Computed values

formula & symmetry & case & functional & result & experimental value \\
\hline
Na6AsPS8 & Pm, no. 6 & uniaxially strained by -1% along [001] & r²SCAN & longest P–X distance (X = first-shell neighbor) 2.047 Å; ⟨ε⊥⟩ 0.474 % & - \\
CsCN & Cc, no. 9 & under 0.5 GPa & AM05 & calculated bandgap 4.96 eV & - \\
Ru4Co2PdNi & Amm2, no. 38 & - & PBEsol & bulk modulus 274 GPa & - \\
GaAl2C & P63/mmc, no. 194 & - & r²SCAN & average volume per atom 13.3 A^3/atom & - \\
Zr5TaRu8Ga2 & P2/m, no. 10 & (100)-plane biaxial strain: +1.6% & r²SCAN & average volume per atom 16.4 A^3/atom & - \\
Sn5S6Te4 & P3m1, no. 156 & (0001)-plane biaxial strain: -1.6% & r2SCAN+D3(BJ) & relative change in the (0001) interplanar spacing 1.543 % & - \\
Sc2Pt2Ge3 & Cmcm, no. 63 & - & r²SCAN & volumetric mass density 9.392 g/cm^3; mean NN distance 2.576 Å; lattice constant a 4.036 Å; unit-cell parameter b 17.60 Å; lattice parameter c 6.948 Å; mean distance between the platinum site and the 10 closest atoms 2.767 Å & - \\
C10H11NTe & P-1 & - & r2SCAN+D3(BJ) & average volume per atom 10.4 A^3/atom & volume = 11.24 Å³/atom (294 K, diffraction) \\